Calculated properties

GaAlSe₃ (No. 12), at 1 GPa by GGA-PBE → volume 23 Å³/atom
TaRuRhCo (Pmmm), at 7.5 GPa by r²SCAN → volume 13 Å³/atom
K₂CdSe₂O₆ (No. 166), +1% biaxial strain in the (0001) plane by mBJ → calculated band gap 5.4 eV [measured: unstrained K2CdSe2O6 (R-3m): band gap = 4.77 eV (powder, UV-vis diffuse reflectance)]
α-magnesium antimonide by SevenNet-0+D3(BJ) (machine-learned potential) → volume 25 Å³/atom [measured: volume = 26.18 Å³/atom (diffraction)]
RbCd₄P₃ (No. 166), on the lattice of KCd4P3 by PBE0 → calculated band gap 1.1 eV
Zn₅STe₄ (No. 160) by GGA-PBE → density 5.229 g/cm³, mean distance to the nearest neighbour 2.577 Å, lattice constant a 4.279 Å, lattice constant c 52.23 Å, mean distance from the Zn site to its 4 nearest neighbours 2.620 Å
AgIn₅Te₈ (No. 5) by PET-OMat-S (machine-learned potential) → volume 37 Å³/atom
Mn₂SeTe (No. 187) by optB88-vdW (remark: doubtful) → density of states within about 0.2 eV of the Fermi level 0.116 states/eV per atom